DFT results

RbVCl3 in P63/mmc
functional: r2SCAN+U+rVV10
magnetic moment: 0.00 μB/atom

BaTiO3 in P63/mmc
functional: r²SCAN
volume: 13.6 Å³/atom
measured: BaTiO3 (R3m): volume = 12.84 Å³/atom (diffraction)

RhPtZn2 in Fm-3m
functional: r²SCAN
shear modulus: 79 GPa
Young's modulus: 210 GPa

Mn2RhPd in I4/mmm
functional: r2SCAN+rVV10
magnetic moment: 0.00 μB/atom

Zr2PI2 in R-3m
functional: r2SCAN+rVV10
magnetic moment: 0.00 μB/atom

Ti2MoN3 in P-62m
functional: r²SCAN
largest atomic moment: 0.12 μB
magnetisation: 0.10 T
size of the spin polarisation at Fermi level: 40 %
lead of parallel spins over the best other order: 2 meV per magnetic atom

Ba2Cu2ThSe5 in C2/m
functional: HSE
calculated band gap: 1.37 eV

BaCdAsF in P4/nmm
functional: r²SCAN
volume: 23.5 Å³/atom

cubic perovskite SrFeO3, transition: Curie
functional: PBE force theorem, Monte Carlo
Curie temperature by the force theorem: 578 K

Li2AgF4 in Aea2
functional: r²SCAN
magnetic moment: 0.00 μB/atom

AgAuSe in Cmcm
functional: r2SCAN+rVV10
density: 9.35 g/cm³
energy above competing phases: 48 meV/atom
cohesive energy: 3.29 eV/atom

Na11Pt2Au7 in Cm
functional: GGA-PBEsol
formation energy: -0.23 eV/atom

Fe2Co5Al in I4/mmm
functional: r²SCAN
largest atomic moment: 3.03 μB
magnetisation: 1.84 T
size of the spin polarisation at Fermi level: 37 %
lead of parallel spins over the best other order: 152.7 meV per magnetic atom

PbMnF4 in Fdd2
functional: PBE+U
density: 5.91 g/cm³

Rb2LiCuS2 in P-4m2
functional: r²SCAN
volume: 22.6 Å³/atom

SrV2(P2O7)2 in P-1
functional: r2SCAN+U
remark: the magnetic order is undecided
magnetic moment: 0.19 μB/atom

KC2N3 in P-62m
functional: r²SCAN
formation energy: -0.24 eV/atom

NaNiO2 in P21/c
functional: r2SCAN+U
remark: the magnetic order is undecided
magnetic moment: 0.00 μB/atom

UFeB4 in Pbam
functional: r²SCAN
formation energy: -0.50 eV/atom

LaBr2F in P63/mmc
functional: r2SCAN+rVV10
formation energy: -3.06 eV/atom

Ag3PS4 in R3
functional: r2SCANh
formation energy: -0.23 eV/atom

NiP2 in R-3
functional: r²SCAN
volume: 16.1 Å³/atom
measured: NiP2 (C2/c): volume = 14.59 Å³/atom (diffraction)

NaOCN in Fdd2
functional: GGA-PBE
density: 1.61 g/cm³
energy above competing phases: 46 meV/atom
cohesive energy: 5.25 eV/atom

ZrTaB4 in P6/mmm
functional: r²SCAN
volume: 9.7 Å³/atom